Co$_{5}$SiB$_{2}$ (I4/mcm)
functional: r²SCAN
heat of formation: -0.25 eV atom⁻¹

MnCrTaSi$_{6}$ (I4mm)
functional: r²SCAN
heat of formation: -0.24 eV atom⁻¹

MgYTlS$_{3}$ (Cmcm)
functional: r2SCAN+rVV10
heat of formation: -1.61 eV atom⁻¹

Sc$_{2}$IF$_{5}$ (Pbam)
functional: r²SCAN
heat of formation: -3.76 eV atom⁻¹

GeO(SeO4) (C2/c)
functional: r²SCAN
heat of formation: -1.00 eV atom⁻¹

Y4O4(O2)F2 (R-3m)
functional: r²SCAN
heat of formation: -3.65 eV atom⁻¹

Al$_{2}$YGe$_{2}$ (P-3m1)
functional: r²SCAN
heat of formation: -0.49 eV atom⁻¹

dinickel silicide (Pnma)
functional: r²SCAN
heat of formation: -0.53 eV atom⁻¹
lab value: formation enthalpy -132 kJ/mol (anti-PbCl2 type, low-temperature form, 298 K)

cadmium aluminate (Pnma)
functional: r²SCAN
heat of formation: -2.67 eV atom⁻¹
lab value: CdAl2O4 (Fd-3m): formation enthalpy -1917 kJ/mol (298 K, Kubaschewski's thermochemical tables)

AuBaC$_{6}$ (R3m)
functional: r2SCAN+rVV10
heat of formation: -0.21 eV atom⁻¹

Sn$_{2}$Ba$_{4}$O (P2$_{1}$/m)
functional: r2SCAN+rVV10
heat of formation: -1.33 eV atom⁻¹

Sc9In2N8 (R-3m), no spin
functional: r2SCAN+rVV10
heat of formation: -1.95 eV atom⁻¹